Sr2TiCrO6 (P4/mmm) by GGA-PBEsol => net magnetization 0.20 μB/atom
YLuO3 (P3m1), +2% biaxial strain in the (11-20) plane by HSE06@PBE => calculated band gap 5.73 eV
InAlSe3 (R-3c) by LDA => volume per atom 22.3 Å³/atom
TiMo (Pm-3m) by LDA => D(E) averaged from about 0.2 eV below to about 0.2 eV above EF 1.608 states/eV per atom, ΔE relative to Cmmm 44.40 meV atom⁻¹
TaW2 (Fmmm), +1% uniaxial strain along [100] by SevenNet-l3i5 (machine-learned potential) => volume per atom 16.8 Å³/atom
rutile-type tungsten(IV) oxide by TPSS (remark: doubtful) => D(E) averaged from about 0.2 eV below to about 0.2 eV above EF 0.249 states/eV per atom
rock-salt yttrium monoantimonide (Fm-3m), at 1.5 GPa by PW91 => calculated band gap 0.00 eV
LiCaP (P-62m) by LDA => calculated band gap 1.23 eV
SrTiO3 (Amm2) by PET-MAD-S 1.6 (machine-learned potential) => volume per atom 11.9 Å³/atom [measured: SrTiO3 (Pm-3m): volume 11.85 Å³/atom (diffraction)]
LiPdIn2 (Fm-3m) by PET-MAD-S 1.6 (machine-learned potential) (remark: without LO-TO splitting) => maximum zone-center phonon frequency (no LO-TO splitting) 310 cm-1
ordered Ga1.5Al0.5O3 (R3), +3% biaxial strain in the (0001) plane by GGA-PBE => strain perpendicular to the (0001) plane -1.838 %
LiNiGe3O8 (Pc) by PBE+U => largest single-site spin moment (m_max) 2.120 μB